First-principles data

- perovskite gadolinium scandate, -3% uniaxial strain along [100]: PET-OMat-S (machine-learned potential) average volume per atom 12.7 Å³ per atom [experiment: unstrained GdScO3 (Pnma): volume 12.47 Å³/atom (diffraction)]
- Co1 Ru1 (C2/m): DFT (PBE) average volume per atom 12.2 Å³ per atom
- Mg4S2SeTe (P3m1): PET-MAD-S 1.6 (machine-learned potential) average volume per atom 26.1 Å³ per atom
- HgSnN2 (R3m), -2.4% uniaxial strain along [11-20]: DFT (PBEsol) average volume per atom 16.1 Å³ per atom
- Pb1 S3 Se1 Sn3 (Imma): r2SCAN meta-GGA average volume per atom 25.8 Å³ per atom
- Ge1 O4 Ti1 (P-42_1m): AM05 average volume per atom 10.1 Å³ per atom
- Ir1 Pt1 W2 (Pmm2), +2% uniaxial strain along [010]: r2SCAN meta-GGA average volume per atom 15.3 Å³ per atom
- Cu1 O4 Sc1 Si1 (I2_12_12_1), at 3 GPa: r2SCAN meta-GGA average volume per atom 11.2 Å³ per atom
- O6 Pb2 Sn1 Ti1 (R3m): DFT (PBEsol) average volume per atom 13.0 Å³ per atom
- Br2 Cl1 Cs1 Pb1 (P4/mmm), -0.8% biaxial strain in the (100) plane: r2SCAN meta-GGA average volume per atom 39.6 Å³ per atom
- HgMg5Te6 (Cm): r2SCAN meta-GGA average volume per atom 34.0 Å³ per atom
- WPt (R-3m): EAM (force field) average volume per atom 16.1 Å³ per atom
- Cu1 Ni1 Ru2 (P2/m), at 5 GPa: r2SCAN meta-GGA average volume per atom 12.2 Å³ per atom
- B1 In1 N2 (Pmmn): rev-vdW-DF2 average volume per atom 11.3 Å³ per atom
- Ag1 Au1 Pt2 (P2/m), +1.5% biaxial strain in the (001) plane: EAM (force field) average volume per atom 15.7 Å³ per atom
- Fe3 Li2 O8 Te1 (P6_3mc), +3% biaxial strain in the (0001) plane: DFT (PBE) average volume per atom 11.3 Å³ per atom
- CdS (cadmium(II) sulfide) (P6_3mc): DFT (PBEsol) average volume per atom 24.8 Å³ per atom [experiment: CdS (F-43m): volume 24.81 Å³/atom (diffraction)]
- Ge1 Hf2 N4 (P2_1/m): SevenNet-l3i5 (machine-learned potential) average volume per atom 14.9 Å³ per atom
- Ca1 O6 Pb1 Zr2 (I-42m): DFT-LDA average volume per atom 13.1 Å³ per atom
- Ge1 O8 Ti3 (Pm), -2% uniaxial strain along [010]: DFT (PBEsol) average volume per atom 15.7 Å³ per atom
- Ag2 Cu1 Ge1 (P3m1), at 5 GPa: PET-MAD-S 1.6 (machine-learned potential) average volume per atom 15.3 Å³ per atom
- GeSiO4 (C2), -3% uniaxial strain along [001]: PBE+D3 average volume per atom 14.7 Å³ per atom
- Hf1 N4 Nb1 Ti2 (P2/m), at 16 GPa: PW91 average volume per atom 10.0 Å³ per atom
- SnHf2Ge3 (I-4m2): DFT (PBE) average volume per atom 29.1 Å³ per atom